First-principles data

formula & space group & case & functional & remark & calculated minimum direct energy gap [eV] & experiment \\
\hline
ordered Si0.75Ge0.25 & P-4m2, No. 115 & - & GGA-PBE & - & 0.675 & - \\
Li2CdSiTe4 & I-4, No. 82 & sheared by +6.75% between the [100] and [001] axes & GGA-PBE & - & 1.643 & - \\
ordered Ge0.5Sn0.5O2 & P21, No. 4 & - & HSE06@PBE & - & 4.044 & - \\
Li2PbHfSe4 (lithium lead hafnium selenide) & Pmm2, No. 25 & - & GW (G0W0@PBE) & - & 1.304 & - \\
Sc2BiSbSe4Te2 & - & sheet, -2% biaxial strain in its plane & HSE06 hybrid DFT & - & 1.825 & - \\
K2TaAsO6 & Fm-3m, No. 225 & - & GGA-PBEsol & - & 1.993 & - \\
cubic perovskite lanthanum aluminate & - & sheared by +0.75% between the [110] and [001] axes & PBE0@PBE & - & 5.974 & unstrained LaAlO3 (R-3c): band gap = 5.6 eV (single crystal, optical measurement) \\
2H-WSSe & - & - & GW (G0W0@PBE) & doubtful & 2.195 & WSSe (alloy, P63/mmc): optical gap = 1.77 eV (1 layer, micro-photoluminescence peak) \\
In4Ga4SSe7 & Pm & +2.4% uniaxial strain along [010], other dimensions held & r²SCAN+rVV10 & - & 0.722 & - \\
MgO & Fm-3m & +1.5% uniaxial strain along [110] & PW91 & - & 4.379 & unstrained MgO (Fm-3m): band gap = 7.6 eV \\
MgSnS2 (magnesium tin sulfide) & P4mm, No. 99 & - & DFT-LDA & - & 0.979 & - \\
CdZnSe2 & R3m & - & GGA-PBE & - & 0.588 & CdZnSe2 (alloy, F-43m): band gap = 2.1 eV (experimental value quoted from Adachi's 2009 compilation) \\